Simulation summary

* CrIr3 (space group Pm-3m), +1.5% uniaxial strain along [111], other dimensions held: r²SCAN electronic density of states near the Fermi level (within about 0.2 eV) 0.679 states/eV per atom, avg. Fermi velocity v_F 5.956 10⁵ m/s, degree of spin polarisation around E_F 40.76 %, largest local magnetic moment (spin contribution) 2.449 μB, E(ε) − E(0) 6.283 meV per atom, uniaxial stress (tension positive) 9.446 GPa
* HoFe3Cu2 intermetallic (space group P6/mmm): PBEsol+SOC net spin moment 1.56 Bohr magnetons per atom
* TiTcNiAl (space group F-43m), on the lattice of TiTcPtAl: r²SCAN electronic density of states near the Fermi level (within about 0.2 eV) 0.160 states/eV per atom, avg. Fermi velocity v_F 2.555 10⁵ m/s, Voigt–Reuss–Hill shear modulus 88.56 GPa, polycrystalline Young's modulus (Hill) 220.4 GPa, elastic stiffness constant C11 267.6 GPa, elastic stiffness constant C12 81.56 GPa
* Cd2Hg2STe3 (space group R3m): r²SCAN unit-cell parameter a 4.542 Å, c-axis length 44.30 Å, theoretical density 6.551 g/cc, average nearest-neighbour interatomic distance 2.733 Å
* PbBe3S3Se (space group Pmm2): GGA-PBEsol (remark: doubtful) average electron effective mass 0.58 m0
* Au4In (space group Imma), on the lattice of Pt4In: TASK (remark: doubtful) electronic density of states near the Fermi level (within about 0.2 eV) 0.268 states/eV per atom
* Fe6GaCd intermetallic (space group P4/mmm): r²SCAN electronic density of states near the Fermi level (within about 0.2 eV) 0.633 states/eV per atom, degree of spin polarisation around E_F -55.56 %, largest local magnetic moment (spin contribution) 2.790 μB
* Ni3Tl2SeS (space group R3m), on the lattice of Pd3Tl2SeS: MACE-MPA-0 (machine-learned potential) elastic stiffness constant C44 13.48 GPa, polycrystalline Poisson's ratio ν (Hill average) 0.270, polycrystalline longitudinal sound velocity 1.897 km s⁻¹, polycrystalline shear wave velocity 1.066 km s⁻¹, Debye characteristic temperature from elastic data 126.5 K
* iron rhodium sulfide (FeRh2S4) (space group P-1), on the lattice of FeRh2Se4: GGA-PBEsol electronic density of states near the Fermi level (within about 0.4 eV) 0.579 states/eV per atom, largest local magnetic moment (spin contribution) 2.953 μB
* Ga3Al3N5As (space group Pmm2): LDA (remark: doubtful: it includes the strain energy of another functional's geometry) formation energy from the elements -1.08 eV atom⁻¹
* vanadium tungsten boride (VWB4) (space group Pmmm): r²SCAN computed electronic band gap 0.00 eV
* FeCo2Ni9 (space group P4/mmm): LDA mean atomic volume 10.1 Å³ per atom
* TiSi3O8 (space group P2/m), +1.5% biaxial strain in the (001) plane: LDA computed direct gap E_g,dir 1.082 eV
* TiPtNi2Al4 intermetallic (space group R3m): r²SCAN electronic density of states near the Fermi level (within about 0.2 eV) 0.618 states/eV per atom
* orthorhombic silicon(IV) sulfide: WC onset of the high-absorption region (α ≥ 10/μm) 4.166 eV, spectral reflectance at 589 nm 14.82 %, refractive index at 589 nm 2.252, k at 589 nm 0.000, refractive index at 193 nm 2.979, k at 193 nm 1.138
* bismuth nickel oxide (space group R3c), +1% uniaxial strain along [0001]: GGA-PBEsol computed electronic band gap 0.00 eV; vs measured: unstrained BiNiO3 (triclinic distorted perovskite, P-1): band gap = 1.1 eV (powder, soft X-ray emission and absorption)